First-principles data

PET-OMat-S (machine-learned potential) predicts that Pd3In (space group Fm-3m) has a formation energy of -0.43 eV per atom. In the lab, Pd3In (I4/mmm) shows a formation enthalpy of -212.6 kJ/mol (powder, 320 K, liquid-tin solution calorimetry).
HSE06 gives Co$_{2}$Ag$_{2}$Rh$_{3}$ (space group Cm, no. 8) (remark: doubtful: the cell isn't fully relaxed) a formation energy of 0.01 eV per atom.
TASK predicts that GeNH$_{6}$F (space group R3m, no. 160) (remark: doubtful) has a hole mass (harmonic mean over directions) of 6.536 m_e.
GGA-PBEsol predicts that MnFe$_{8}$Pd$_{2}$Ni (space group Pmm2, no. 25) (+2.4% uniaxial strain along [001], other dimensions held) (remark: doubtful) has a mean distance to the nearest neighbour of 2.505 Å, a shortest distance from Pd to its first shell of neighbours of 2.541 Å and a longest distance from Pd to its first shell of neighbours of 2.647 Å.
r²SCAN gives thortveitite-type yttrium pyrosilicate a calculated smallest direct gap of 5.454 eV.
MS-PBEl predicts that PbSnTe$_{2}$ (space group P4/mmm, no. 123) (-0.75% biaxial strain in the (001) plane) has a volume of 32.7 Å³ per atom.
LDA predicts that CaZnCdWO$_{6}$ (space group R3, no. 146) has a formation energy of -2.32 eV per atom.
r²SCAN gives Ni$_{3}$Pd$_{3}$Sn$_{2}$ (space group P2$_{1}$/m, no. 11) (+1.5% shear strain between [001] and [010]) a mean distance to the nearest neighbour of 2.602 Å, a shortest distance from Sn to its first shell of neighbours of 2.550 Å and a longest distance from Sn to its first shell of neighbours of 3.248 Å.
rev-vdW-DF2 predicts that HgO (mercury(II) oxide) (space group P3$_{2}$21, no. 154) (-1% uniaxial strain along [11-20]) has a volume of 16.6 Å³ per atom. In the lab, unstrained HgO (Imm2) shows a volume of 16.13 Å³/atom (diffraction).
LDA predicts that vacancy-ordered double perovskite Rb2SeBr6 (space group Fm-3m) (+2.4% uniaxial strain along [111], other dimensions held) has a calculated band gap of 1.78 eV.
HSE06 gives TiFePd$_{2}$ (space group I4/mmm, no. 139) a volume of 14.6 Å³ per atom.
rev-vdW-DF2 predicts that monoclinic GaTe (space group C2/m) has a hole mass (harmonic mean over directions) of 0.220 m_e. As measured, it has a hole mass of 1.34 m_e (monoclinic).
GFN1-xTB (tight binding) predicts that W$_{2}$ZrS$_{2}$Se$_{4}$ (space group P3m1, no. 156) (remark: doubtful: it relaxed to a cell whose proportions differ from the given one's by over 8%; without LO-TO splitting) has a highest zone-center phonon frequency of 403 cm⁻¹.
HSE06 predicts that PdNi2InSb (space group P3m1) has a density of states within about 0.2 eV of the Fermi level of 0.380 states/eV per atom.
r²SCAN gives Mn$_{3}$P (space group I$\bar{4}$, no. 82) (+0.8% uniaxial strain along [001]) (remark: doubtful) a volume of 13.0 Å³ per atom. When unstrained Mn3P (I-4) is measured, the volume is 12.13 Å³/atom (diffraction).
MACE-MPA-0 (machine-learned potential) gives MgTaRuIr (space group F$\bar{4}$3m, no. 216) a volume of 15.4 Å³ per atom.
HSE06 predicts that Ba3ScRu2O9 (space group P-3m1) has a net magnetic moment of 0.06 μB per atom.
GGA-PBEsol gives Pb$_{3}$Sn$_{3}$S$_{2}$Se$_{4}$ (space group P$\bar{3}$m1, no. 164) a lattice constant a of 4.202 Å, a lattice constant c of 20.63 Å, a density of 7.147 g/cm³ and a mean distance to the nearest neighbour of 2.958 Å.
PET-MAD-S 1.6 (machine-learned potential) gives HgPb$_{4}$SSe$_{4}$ (space group I4/m, no. 87) (remark: without LO-TO splitting) a highest zone-center phonon frequency of 183 cm⁻¹.
r²SCAN gives Ca3In (space group Cmcm) a calculated band gap of 0.00 eV.
r²SCAN gives LaCuO$_{3}$ (space group R$\bar{3}$c, no. 167) (-2% uniaxial strain along [0001]) a density of states within about 0.2 eV of the Fermi level of 0.253 states/eV per atom, an energy relative to the unstrained cell of 3.377 meV/atom and a uniaxial stress, positive in tension of -4.474 GPa.
LDA gives K2PdO2 (space group Cmc21) a mean electron effective mass of 1.96 electron masses.
r²SCAN+rVV10 gives Ta4Os (space group I4/m) a calculated band gap of 0.00 eV.
r²SCAN predicts that Ta$_{4}$Ga$_{3}$Al (space group Pmm2, no. 25) has a bulk modulus of 180 GPa.
MN15-L gives MnAl$_{3}$ (space group P4$_{2}$/mnm, no. 136) a net magnetic moment of 0.45 μB per atom.
TASK predicts that SnCl3Br (space group Pmn21) (at 0.5 GPa) has a mean electron effective mass of 1.68 electron masses.
rSCAN predicts that Al$_{4}$PAs$_{3}$ (space group Amm2, no. 38) (on the lattice of Ga4PAs3) has a hole mass (harmonic mean over directions) of 0.285 m_e.
GGA-PBEsol predicts that MgNi2O3 (space group Cmmm) (on the lattice of MgCu2O3) has a mean distance to the nearest neighbour of 1.921 Å and a mean distance from the Ni site to its 4 nearest neighbours of 1.902 Å.
r²SCAN gives CoNiAl$_{3}$ (space group Imm2, no. 44) (+1% biaxial strain in the (100) plane) a lattice constant a of 2.743 Å, a lattice constant b of 3.688 Å, a lattice constant c of 12.90 Å, a density of 5.056 g/cm³, a mean distance to the nearest neighbour of 2.414 Å and a shortest distance from Co to its first shell of neighbours of 2.410 Å.
r²SCAN+rVV10 predicts that C$_{16}$H$_{8}$Br$_{2}$P$_{2}$O$_{2}$ (space group P2$_{1}$/c, no. 14) (remark: doubtful: the cells may differ in a second way, such as a distortion that only some of them made, so their differences needn't come from the stated change) has a hole mass (harmonic mean over directions) of 0.552 m_e.
HSE06 predicts that ZnIn$_{4}$P$_{4}$S (space group R3m, no. 160) has a calculated smallest direct gap of 1.386 eV.
r²SCAN predicts that Pb2CrWO6 (space group Fm-3m) (+1.6% uniaxial strain along [110], other dimensions held) has a mean distance to the nearest neighbour of 2.137 Å, a shortest distance from O to its first shell of neighbours of 1.961 Å and a longest distance from O to its first shell of neighbours of 2.010 Å.